Zr2PtNiSi2 (space group P21/m, #11) by MACE-MPA-0 (machine-learned potential) => lowest zone-centre optic mode frequency (negative when imaginary) 89.85 cm-1
Cd2GeZnS4 (space group Amm2, #38), pressurized to 6 GPa by DFT (PBEsol) => computed band gap E_g 0.00 eV
Ga2Se2Te (space group R-3m, #166) by PBE+D3 => E_f -0.38 eV/atom
ZrTi2Nb2N5 (space group R3m) by LAK (remark: doubtful: the k-mesh, or the interpolation on it, may be too coarse) => mean density of states in a window of roughly ±0.2 eV centred on E_F 0.428 states/eV per atom
WZr4C5 (space group R-3m, #166), using the WTi4C5 cell parameters by DFT (PBEsol) => mean density of states in a window of roughly ±0.2 eV centred on E_F 0.267 states/eV per atom
LiMgZnMn3O8 (space group R3m), -1.5% biaxial strain in the (0001) plane by SevenNet-l3i5 (machine-learned potential) => strain energy E_s 3.826 meV per atom, mean in-plane stress (negative in compression) -3.850 GPa
HfNbP2 (space group P-6m2, #187), under uniaxial strain of +1.5% in the [1-100] direction by MACE-MPA-0 (machine-learned potential) => strain energy E_s 1.133 meV per atom, tension-positive uniaxial stress 1.448 GPa
HfSi7C8 (space group R3m, #160) by DFT (PBE) => computed direct band gap 1.135 eV
Y2NP (space group R-3m, #166), under uniaxial strain of +0.8% in the [1-100] direction by DFT (PBEsol) => cell volume per atom 17.9 A^3/atom
wurtzite magnesia, pressurized to 4.5 GPa by rigid-ion Morse (force field) => cell volume per atom 11.0 A^3/atom; vs experimental value: MgO (Fm-3m) at ambient pressure: volume 9.33 Å³/atom (diffraction)
Pd2AgRu (space group Fm-3m, #225) by DFT-LDA => computed band gap E_g 0.00 eV
wurtzite MgS (space group P63mc) by HSE06 hybrid DFT => computed band gap E_g 4.55 eV
ScGaZnO4 (space group R3m), -4.5% uniaxial strain along [11-20], other dimensions held by DFT (PBE) => average nearest-neighbor distance ⟨d_NN⟩ 1.960 Å, minimum distance from Zn to its nearest neighbors 1.953 Å, largest Zn–ligand distance in the first coordination shell 1.986 Å
La3In4Ge (space group I4/mcm), +1.5% biaxial strain in the (110) plane, other dimensions held by DFT (PBEsol) => average nearest-neighbor distance ⟨d_NN⟩ 3.039 Å, minimum distance from In to its nearest neighbors 2.949 Å, largest In–ligand distance in the first coordination shell 3.542 Å
lead dibromide (space group Pnma, #62), under uniaxial strain of -1% in the [100] direction by HSE06@PBE => computed direct band gap 3.353 eV
Mn (space group Fm-3m) by r2SCAN meta-GGA => c44 190.1 GPa, Hill-averaged Poisson ratio 0.305, longitudinal sound speed in the polycrystalline material 7.504 km/s, polycrystalline transverse sound velocity 3.972 km/s, elastic Debye temperature θ_D 605.5 K; vs experimental value: Mn (A12, I-43m): Poisson's ratio 0.236, transverse speed of sound 3.28 km/s; Mn (I-43m): longitudinal speed of sound 5.56 km/s (298 K), Debye temperature 410 K (calorimetric, low-temperature limit)